Simulation summary

DFT (LDA) predicts that PtCuAl<sub>3</sub> (P3m1) (on the lattice of NiCuAl3) has a density of electronic states g(E) within roughly 0.2 eV on either side of the Fermi level of 0.194 states/eV per atom. DFT-PBEsol gives hexagonal La<sub>2</sub>O<sub>3</sub> (P-3m1) (remark: without LO-TO splitting) a highest phonon wavenumber at q = 0 (without LO–TO splitting) of 439 cm⁻¹. Experimentally, it has a highest zone-centre phonon of 408 cm⁻¹ (single crystal, Raman spectroscopy). rVV10 predicts that antifluorite Na<sub>2</sub>S (-1% biaxial strain in the (001) plane) has a volume of 22.7 Å³/atom. Experimentally, unstrained Na2S (Fm-3m) has a volume of 23.39 Å³/atom (diffraction). revPBE predicts that TiNbMoAl (F-43m) (remark: doubtful) has a density of electronic states g(E) within roughly 0.2 eV on either side of the Fermi level of 0.360 states/eV per atom. DFT-PBEsol predicts that B2 ZrRu (Pm-3m) (-3% biaxial strain in the (001) plane) has a volume of 16.3 Å³/atom. Experiment gives unstrained ZrRu (Pm-3m) a volume of 17.16 Å³/atom (diffraction). DFT-PBE gives Hf<sub>3</sub>TaC<sub>4</sub> (Pm-3m) (remark: doubtful) a density of electronic states g(E) within roughly 0.4 eV on either side of the Fermi level of 0.197 states/eV per atom. DFT (r2SCAN) gives Ni<sub>3</sub>AgIn<sub>2</sub> (P-6m2) a calculated band gap of 0.00 eV. DFT (r2SCAN) predicts that Mg3Sb2 (P-3m1) (+1.5% biaxial strain in the (0001) plane) has a volume of 26.8 Å³/atom. Measurements on unstrained Mg3Sb2 (P-3m1) find a volume of 26.18 Å³/atom (diffraction). DFT-PBEsol gives TiN (at 5 GPa) a bulk modulus of 323 GPa. In experiments on TiN (Fm-3m) at ambient pressure, the bulk modulus is 277 GPa. DFT-PBE gives Li<sub>2</sub>O (Fm-3m) (-1% biaxial strain in the (001) plane) a hole effective mass (harmonic mean over directions) of 1.326 mₑ, a strain energy of 1.091 meV/atom and an average of the two in-plane principal stresses (tension taken as positive) of -2.079 GPa. DFT (r2SCAN) gives CuNi<sub>2</sub>Si (Fm-3m) (on the lattice of LiNi2Si) a mean nearest-neighbour distance of 2.378 Å and a ⟨d⟩ from the Cu site to its 8 NNs of 2.378 Å. PET-OMAD-S (machine-learned potential) gives CoAs (P6<sub>3</sub>/mmc) a lowest optical-branch frequency at the BZ center (negative for an imaginary mode) of 154.3 cm⁻¹. DFT (r2SCAN) gives WV<sub>2</sub> (Fd-3m) a bulk modulus of 248 GPa. PBE+D3(BJ) predicts that rock-salt MgS has a ΔE<sub>f</sub> of -1.62 eV/atom. In the lab, it shows a formation enthalpy of -82 kcal/mol, or -1.78 eV/atom. DFT-PBEsol predicts that BaAu<sub>2</sub> (P6/mmm) has a basal-plane ρλ of 19.14 10⁻¹⁶ Ω m² and a ρ<sub>0λ</sub> along c of 35.91 10⁻¹⁶ Ω m². HSE06@PBE gives LiMgAs (F-43m) a calculated band gap of 1.97 eV.